How well do first-principles methods describe Heusler Ni2HfGa?

Volume. Calculations give 13.09 Å³/atom with DFT-LDA, 13.87 Å³/atom with r2SCAN-L, 13.57 Å³/atom with r2SCAN+D4, 14.37 Å³/atom with revPBE, 13.59 Å³/atom with r2SCANh, 14.11 Å³/atom with GGA-PBE, 13.54 Å³/atom with PET-OMAD-S (machine-learned potential), 13.46 Å³/atom with GGA-PBEsol, 14 Å³/atom with MACE-MPA-0 (a learned potential that was trained on PBE), at its own relaxed structure and not DFT's, 13.78 Å³/atom with HSE, 13.66 Å³/atom with r²SCAN, 13.77 Å³/atom with PBE0, 13.98 Å³/atom with optB88-vdW and 13.94 Å³/atom with PET-OMat (a learned potential that was trained on PBE), at its own relaxed structure and not DFT's. In the lab it is 13.81 Å³/atom (diffraction).

Lattice constant a. Calculations give 6.024 Å with r²SCAN, 6.114 Å with rVV10, 5.994 Å with GGA-PBEsol, 5.939 Å with DFT-LDA, 6.087 Å with GGA-PBE, 6.001 Å with OFR2, 6.126 Å with revPBE, 5.994 Å with AM05, 5.983 Å with HSEsol, 6.041 Å with HSE, 6.003 Å with r2SCAN+rVV10, 6.113 Å with B3LYP, 6.106 Å with LAK and 6.039 Å with PBE0. Experiment gives 6.045 Å (diffraction).